First-principles data

Sr2Te5Cl2 in No. 14 was studied in r²SCAN, where its spectral width of the hyperbolic region equals 3.38 eV, its chroma in the L*a*b* color space equals 4, its CIELAB L* equals 84, its a* (redness/greenness) equals -1, its colour coordinate b* equals 4 and its smallest principal plasma frequency ħω_p equals 0.01 eV.
Within r2SCAN with independent particles and HSE06's gap, where absorption reaches 1 per μm, MoHg2O4 in No. 7 (remark: by direct transitions alone, 0.52 eV above the indirect gap) is found to have an E(α = 1 μm⁻¹) of 3.46 eV.
Within r²SCAN, Ga6AgY in No. 123 is found to have a V/N of 19 A^3/atom.
ReW3C4 in No. 187 was studied in r²SCAN, where its magnetic moment equals 0.0 μB/atom.
ordered Sn0.25Ge0.75B3 in No. 44 was studied in r²SCAN, where its shear modulus of elasticity equals 122 GPa and its modulus of elasticity in tension equals 286 GPa.
Within optB86b-vdW, IrSr3 in No. 63 is found to have an enthalpy of formation of -0.2 eV atom⁻¹.
Within r²SCAN, corundum Ir2O3 (non-spin-polarized) is found to have a mass per unit volume of 13.06 g/cm3 and an E_coh of 5.01 eV atom⁻¹.
Within r2SCAN+rVV10, CdGeTe2 in Pnma is found to have a V/N of 32 A^3/atom.
Within r²SCAN, Pd3NaB2 in No. 191 is found to have a mass per unit volume of 7.51 g/cm3, a formation energy ΔEcp relative to the most competing phases of 106 meV per atom, an E_coh of 4.48 eV atom⁻¹ and a N(EF) of 0.31 per eV per atom.
Within phonons alone in PBEsol, at 300 K, MgNi3B2 in P6222 is found to have a 300 K mean free path of conduction electrons of 13.5 nm.
Within r²SCAN, Lu4TiSn3O14 in R-3m is found to have a V/N of 12 A^3/atom.
IrTmTe in No. 216 was studied in r2SCAN+rVV10, where its shear modulus of elasticity equals 58 GPa and its modulus of elasticity in tension equals 151 GPa.
V6Zn4Ca5O24 in No. 98 was studied in r2SCAN+U, where its mass per unit volume equals 4.00 g/cm3 and its formation energy ΔEcp relative to the most competing phases equals -8 meV per atom.
Within HSE06, Au2ZnO4 in No. 141 is found to have a calculated band gap Eg of 2.5 eV.
Within r²SCAN, a 24R-SiC(11-20) slab is found to have an ionization energy of 5.5 eV. In experiments on SiC (cubic, F-43m), the ionisation energy is 7 eV (photoemission threshold).
6R-TaS2 was studied in r2SCAN+rVV10, where its V/N equals 19 A^3/atom. Experimentally, TaS2 (Fmm2) has a volume of 35.06 Å³/atom (diffraction).
Within r²SCAN, HfNb4Mo in Pmma is found to have an enthalpy of formation of 0.0 eV atom⁻¹.
Within r²SCAN, Cu3Ta in No. 129 is found to have a V/N of 13 A^3/atom.
Within HSEsol, Ga4SnS4 in Pa-3 is found to have an enthalpy of formation of -0.7 eV atom⁻¹.
Within r²SCAN, MoSr3O6 in No. 1 is found to have a shear modulus of elasticity of 44 GPa and a modulus of elasticity in tension of 115 GPa.
Cu2SrO3 in No. 65 was studied in Boltzmann equation in r2SCAN+U (remark: without scattering by spins), where its κL,max/κL,min at 300 K from the r²SCAN+U phonon BTE equals 2.75, its minimum over directions of the lattice thermal conductivity κl at 300 K from Boltzmann transport using r2SCAN with a Hubbard U correction equals 4.62 W m-1 K-1, its r2SCAN+U BTE lattice thermal conductivity κ_lat at 300 K, averaged over x, y and z equals 8.65 W m-1 K-1 and its orientationally averaged lattice contribution to the thermal conductivity for a crystallite size of 20 nm at 300 K (DFT+U, r2SCAN functional) equals 4.3 W m-1 K-1.
VTiO4 in No. 39 was studied in r²SCAN, where its mass per unit volume equals 3.92 g/cm3, its formation energy ΔEcp relative to the most competing phases equals 96 meV per atom and its E_coh equals 6.32 eV atom⁻¹.
orthorhombic ZnGeN2 in Pna21 (temperature: 300, grain: 2) was studied in Boltzmann equation in r2SCAN, where its directionally averaged lattice thermal conductivity κL at 300 K from the r2SCAN phonon BTE equals 64.45 W m-1 K-1, its lattice thermal conductivity along the least conductive direction at 300 K (BTE, r2SCAN) equals 62.44 W m-1 K-1, its lattice thermal conductivity anisotropy ratio κ_max/κ_min at 300 K (BTE, r2SCAN) equals 1.08, its mean relative phonon linewidth at 300 K (BTE, r2SCAN) equals 0.72 %, its fractional contribution of intermode tunnelling to κph at T = 300 K from the phonon Boltzmann equation in r2SCAN equals 0.31 % and its κl,avg at T = 300 K and grain size d = 2 nm from r²SCAN Boltzmann transport calculations equals 1.65 W m-1 K-1.
Within HSE06+D3, SnGa2CdP4 in No. 82 is found to have a calculated minimum direct band gap of 1.66 eV, a calculated Eg^SOC of 1.63 eV, a mass per unit volume of 4.69 g/cm3 and a formation energy ΔEcp relative to the most competing phases of 19 meV per atom.
Within r2SCAN+rVV10, PdBiY4Te3 in No. 160 is found to have a mass per unit volume of 6.93 g/cm3, a formation energy ΔEcp relative to the most competing phases of 126 meV per atom, an E_coh of 4.84 eV atom⁻¹ and a N(EF) of 0.46 per eV per atom.
AgO in No. 131 was studied in r²SCAN, where its V/N equals 15 A^3/atom. In experiments on AgO (C2/c), the volume is 13.33 Å³/atom (diffraction).
Within r2SCAN+rVV10, orthorhombic SiS2 is found to have an enthalpy of formation of -0.7 eV atom⁻¹. Experimentally, it has a formation enthalpy of -250 kJ/mol (298 K, thermochemical tables).
Within strained cells' stresses (r2SCAN+rVV10), KTlIn2TeSe3 in P21 (temperature: 600, bands: hse06, carriers: electrons, doping: 19) is found to have a longitudinal modulus used as AMSET input of 49 GPa.
PbAs2Te4 in No. 15 was studied in r2SCAN+rVV10, where its enthalpy of formation equals -0.1 eV atom⁻¹.
Zr5TiN6 in P-3m1 was studied in anisotropic Eliashberg theory in r2SCAN, where its r2SCAN superconducting critical temperature from the anisotropic Eliashberg equations equals 13.5 K.
Sc6SbS4 in No. 63 was studied in r²SCAN, where its mass per unit volume equals 4.05 g/cm3, its formation energy ΔEcp relative to the most competing phases equals 20 meV per atom, its E_coh equals 5.27 eV atom⁻¹ and its N(EF) equals 0.65 per eV per atom.
Within r²SCAN, AlYSi in No. 194 is found to have a shear modulus of elasticity of 63 GPa and a modulus of elasticity in tension of 153 GPa.